Calculated properties

Cu3O (space group P-31m, no. 162) by CHGNet 0.3.0 (machine-learned potential) → V/N 11.3 Å^3/atom
ZnW4GeC2 (space group P-6m2, no. 187) by DFT (PBEsol) → V/N 13.0 Å^3/atom
Ti3WN4 (space group P3m1, no. 156) by PET-OMat-S (machine-learned potential) → V/N 12.2 Å^3/atom
HfHgF6 (space group R-3, no. 148) by r2SCAN meta-GGA (remark: doubtful: it relaxed to a cell whose proportions differ from the given one's by over 8%) → V/N 16.3 Å^3/atom
ordered HgS0.5Se0.5 (space group P3m1, no. 156) by PET-OMat-S (machine-learned potential) → V/N 28.9 Å^3/atom
Al3BN4 (space group P-43m, no. 215), +1% biaxial strain in the (110) plane by DFT-LDA → V/N 9.2 Å^3/atom
Ni2Mo (space group P6/mmm, no. 191) by AM05 → V/N 11.8 Å^3/atom
AgLi3Ge2O6 (space group P2_1, no. 4) by DFT (PBEsol) → V/N 11.9 Å^3/atom
Cu2InAlSe4 (space group I-4) by PET-MAD-S 1.6 (machine-learned potential) → V/N 23.1 Å^3/atom
AuSrF5 (space group P-1, no. 2) by DFT (PBEsol) → V/N 17.4 Å^3/atom
RhIrNb6 (space group Pm-3, no. 200) by PET-OMAD-S (machine-learned potential) → V/N 16.7 Å^3/atom
Zn2HgBeMg2Te6 (space group C2, no. 5) by DFT (PBEsol) → V/N 29.5 Å^3/atom
Sr2CaBr6 (space group R-3m, no. 166) by r2SCAN+rVV10 → V/N 35.0 Å^3/atom
SnZrHfSe6 (space group P312, no. 149) by HSE06+D3(BJ) → V/N 24.3 Å^3/atom
CdCN2 (space group I-42d, no. 122), -0.75% biaxial strain in the (100) plane by r2SCAN meta-GGA → V/N 16.7 Å^3/atom [experiment: unstrained CdCN2 (R-3m): volume = 13.10 Å³/atom (diffraction)]
Zn2SeTe (space group Pmc21) by r2SCAN meta-GGA → V/N 25.6 Å^3/atom
ordered Hf0.5Ti0.5B2 (space group Pmmm, no. 47) by mBEEF → V/N 9.1 Å^3/atom
Sc3N2 (space group P-3m1, no. 164), +1% biaxial strain in the (0001) plane by HSE06 hybrid DFT → V/N 14.3 Å^3/atom
CdIrSr2 (space group Cm, no. 8) by DFT-LDA → V/N 31.2 Å^3/atom
PbSnCd2Ge2P2As2 (space group P1, no. 1), +0.8% biaxial strain in the (100) plane by DFT (PBEsol) → V/N 24.1 Å^3/atom
Hg3TeS2 (space group C2, no. 5) by r2SCAN meta-GGA → V/N 28.7 Å^3/atom
CoSrO6Cl (space group P312, no. 149) by MS2 → V/N 11.7 Å^3/atom
AlNbO4 (space group F-43m) by HSE06 hybrid DFT → V/N 23.4 Å^3/atom
MnP-type NiSi (space group Pnma, no. 62), -2% uniaxial strain along [100] by GFN1-xTB (tight binding) (remark: doubtful: it relaxed to a cell whose proportions differ from the given one's by over 8%) → V/N 13.9 Å^3/atom [experiment: unstrained NiSi (Pnma): volume = 12.09 Å³/atom (diffraction)]
rock-salt SrO (space group Fm-3m, no. 225), +2.25% uniaxial strain along [001] by DFT (PBEsol) → V/N 17.0 Å^3/atom [experiment: unstrained SrO (Fm-3m): volume = 17.01 Å³/atom (diffraction)]
MgZn2SSe2 (space group Cmc21) by BLYP → V/N 24.6 Å^3/atom
Sn5Si2C (space group P3m1, no. 156) by DFT-LDA → V/N 25.0 Å^3/atom
scheelite VScO4, -2% biaxial strain in the (110) plane by DFT (PBEsol) → V/N 10.1 Å^3/atom [experiment: unstrained VScO4 (I41/amd): volume = 11.72 Å³/atom (diffraction)]
Sn3Ba2O8 (space group C2/m, no. 12), -0.75% biaxial strain in the (001) plane by r2SCAN meta-GGA → V/N 16.1 Å^3/atom
OsSi4P4 (space group P1, no. 1), -1.5% uniaxial strain along [010] by r2SCAN meta-GGA → V/N 16.7 Å^3/atom
Ta2W2Mo (space group C2/m) by DFT-LDA → V/N 16.0 Å^3/atom
Zn2NbHf (space group Fm-3m, no. 225) by WC → V/N 16.4 Å^3/atom